Q: What does GGA-PBEsol give for CdBH5 [C2/c] ((001) plane strained biaxially by -1.5%)?
A: The hole effective mass (harmonic mean over directions) is 0.765 m_0, the energy relative to the unstrained structure is 0.962 meV per atom and the average in-plane normal stress (+ tensile, − compressive) is -0.626 GPa.

Task: estimate the HSEsol result for NiCo [Pnma] (remark: doubtful: it relaxed to a cell whose proportions differ from the given one's by over 8%).
Answer: magnetic moment per atom 1.36 μ_B/atom
Experiment gives NiCo (alloy, Fm-3m) a saturation moment per atom of 1.235 μB (magnetic induction).

Q: What does r²SCAN give for Ni2Mo2W [I4mm] (uniaxial strain ε = -2.4% along [001])?
A: The density of states N(E) averaged over approximately E_F ± 0.2 eV is 0.304 states/eV per atom, the energy relative to the unstrained structure is 10.40 meV per atom and the axial stress under uniaxial loading (tensile positive) is -10.29 GPa.

Task: estimate the r²SCAN result for Ga2B6N5P3 [P3m1].
Answer: hole effective mass (harmonic mean over directions) 0.374 m_0

Task: estimate the HSE result for titanium tritelluride [P2_1/m].
Answer: density of states N(E) averaged over approximately E_F ± 0.2 eV 0.230 states/eV per atom

Task: estimate the GGA-PBEsol result for Cd4Pd2GaAl [P-6m2] (-1.2% biaxial strain in the (0001) plane).
Answer: calculated band gap 0.00 eV

Q: What does HSE give for ζ-dimanganese nitride (remark: doubtful: it relaxed to a cell whose proportions differ from the given one's by over 8%)?
A: The calculated band gap is 0.00 eV.

Task: estimate the GGA-PBEsol result for ZnBaSi [P6_3/mmc] (+2.4% biaxial (10-10) strain at constant perpendicular cell length).
Answer: density of states N(E) averaged over approximately E_F ± 0.2 eV 0.353 states/eV per atom, energy relative to the unstrained structure 10.10 meV per atom and average in-plane normal stress (+ tensile, − compressive) 2.516 GPa

Q: What does PET-OMAD-S (machine-learned potential) give for HgIn2Te2 [P2_1/m]?
A: The lowest zone-centre optic mode frequency (negative when imaginary) is 18.70 cm^-1.

Task: estimate the LDA result for iron monoboride [P-6m2] (ε = +1.5% along [1-100], all other strain components zero).
Answer: density of states N(E) averaged over approximately E_F ± 0.2 eV 0.448 states/eV per atom, ⟨v_F⟩ 3.595 10⁵ m/s, energy relative to the unstrained structure 2.484 meV per atom and axial stress under uniaxial loading (tensile positive) 7.387 GPa

Q: What does PET-MAD-S 1.6+D3(BJ) (machine-learned potential) give for Zn3MgTe4 [P-43m]?
A: The speed of sound (longitudinal, polycrystalline) is 3.729 km s⁻¹, the polycrystalline transverse sound velocity is 1.966 km s⁻¹ and the elastic Debye temperature θ_D is 212.6 K.

Q: What does SevenNet-l3i5+D3(BJ) (machine-learned potential) give for GaIn6As7 [R3]?
A: The average volume per atom is 27.7 Å3/atom.